Calculated properties

AlGaLi<sub>2</sub>O<sub>4</sub> in Pc
functional: PBE+D4
atomic volume: 10.5 Å³ per atom

SiO2 in P3121, +1.2% biaxial strain in the (0001) plane
functional: DFT-LDA
atomic volume: 12.6 Å³ per atom
experiment: unstrained SiO2 (P3221): volume 12.56 Å³/atom (298 K, diffraction)

MnTe<sub>6</sub>Zn<sub>5</sub> in P3m1
functional: PET-OMat-S (machine-learned potential)
atomic volume: 30.0 Å³ per atom

B11 TiAg in P4/nmm, -0.75% biaxial strain in the (001) plane
functional: DFT (PBE)
atomic volume: 17.3 Å³ per atom
experiment: unstrained TiAg (P4/mmm): volume 17.17 Å³/atom (diffraction)

trigonal elemental selenium in P3<sub>1</sub>21
functional: MS2
atomic volume: 29.4 Å³ per atom
experiment: volume 27.26 Å³/atom (diffraction)

Br<sub>6</sub>GeK<sub>2</sub>Sn in Pm
functional: PET-MAD-S 1.6 (machine-learned potential)
atomic volume: 35.5 Å³ per atom

CGe<sub>2</sub>LaMn<sub>2</sub> in P4/mmm
functional: DFT (PBE)
atomic volume: 14.8 Å³ per atom

GeSi<sub>2</sub> in Imma
functional: Tersoff (force field)
atomic volume: 20.8 Å³ per atom

TiC in P63mc
functional: r2SCAN meta-GGA
atomic volume: 11.1 Å³ per atom
experiment: TiC (Fm-3m): volume 10.13 Å³/atom (diffraction)

AgAuTe in Fddd
functional: DFT (PBEsol)
atomic volume: 25.4 Å³ per atom

zinc-blende CuCl in F-43m, +2% uniaxial strain along [001]
functional: GFN1-xTB (tight binding)
atomic volume: 20.9 Å³ per atom
experiment: unstrained CuCl (F-43m): volume 19.90 Å³/atom (diffraction)

TaHf2NbGe4 in Pmmm
functional: PBE+D3(BJ)
atomic volume: 17.3 Å³ per atom

CaO<sub>6</sub>SrTi<sub>2</sub> in I-42m, biaxially strained by -3.6% in the (001) plane
functional: DFT (PBEsol)
atomic volume: 10.9 Å³ per atom

KCuBrI in R3m, at 1.5 GPa
functional: DFT (PBE)
atomic volume: 29.4 Å³ per atom

Li2MnN2 in P-3m1, +0.75% uniaxial strain along [1-100]
functional: r2SCAN meta-GGA
atomic volume: 8.3 Å³ per atom

Cd<sub>6</sub>SSe<sub>2</sub>Te<sub>3</sub> in Cm, biaxially strained by -2.25% in the (001) plane
functional: PET-OMAD-S (machine-learned potential)
atomic volume: 29.9 Å³ per atom

Cd<sub>2</sub>Mg<sub>3</sub>S<sub>3</sub>Se<sub>3</sub>Zn in Cm, +1.5% uniaxial strain parallel to [010]
functional: r2SCAN meta-GGA
atomic volume: 24.7 Å³ per atom

wurtzite zinc telluride in P6<sub>3</sub>mc, -1% uniaxial strain parallel to [0001]
functional: r2SCAN meta-GGA
atomic volume: 28.4 Å³ per atom
experiment: unstrained ZnTe (P63mc): volume 27.59 Å³/atom (diffraction)

SrMgS2 in R-3m
functional: DFT (PBEsol)
atomic volume: 21.7 Å³ per atom

ZnSc2PbO6 in P-6m2
functional: r2SCAN meta-GGA
atomic volume: 12.6 Å³ per atom

zirconium(IV) silicate (ZrSiO<sub>4</sub>) in I4<sub>1</sub>/amd
functional: CHGNet 0.3.0 (machine-learned potential)
atomic volume: 11.3 Å³ per atom
experiment: volume 10.97 Å³/atom (diffraction)

Co<sub>3</sub>Fe in Cmmm
functional: DFT (PBEsol)
atomic volume: 10.6 Å³ per atom

CuErSn in F-43m
functional: SevenNet-0 (machine-learned potential)
atomic volume: 22.3 Å³ per atom

Ba<sub>2</sub>Cu<sub>2</sub>LaNbO<sub>8</sub> in P4/mmm
functional: r2SCAN meta-GGA
atomic volume: 13.6 Å³ per atom

wurtzite cadmium(II) selenide, biaxially strained by -1.2% in the (0001) plane
functional: DFT (PBE)
atomic volume: 29.4 Å³ per atom
experiment: unstrained CdSe (P63mc): volume 28.05 Å³/atom (diffraction)

AsCrGe in Pbca
functional: DFT (PBE)
atomic volume: 17.6 Å³ per atom

InGa2Al2As5 in R3m
functional: GFN1-xTB (tight binding)
atomic volume: 23.3 Å³ per atom

YTaO4 in P-4m2, at 12 GPa
functional: MACE-MPA-0 (machine-learned potential)
atomic volume: 11.0 Å³ per atom
experiment: YTaO4 (P2/c) at ambient pressure: volume 12.21 Å³/atom (diffraction)

magnesium chromate(VI) (MgCrO<sub>4</sub>) in Cmcm, +2% uniaxial strain parallel to [001]
functional: DFT (PBEsol)
atomic volume: 12.2 Å³ per atom
experiment: unstrained MgCrO4 (Cmcm): volume 11.78 Å³/atom (diffraction)

Hg<sub>2</sub>SeTe in P-4m2
functional: PBE+D3(BJ)
atomic volume: 32.3 Å³ per atom

Heusler AlNbRu<sub>2</sub>, under an applied pressure of 4.5 GPa
functional: RPBE
atomic volume: 14.7 Å³ per atom
experiment: AlNbRu2 (Fm-3m) at ambient pressure: volume 14.43 Å³/atom (diffraction)

CoIrSi<sub>2</sub> in Pmn2<sub>1</sub>
functional: DFT (PBE)
atomic volume: 13.1 Å³ per atom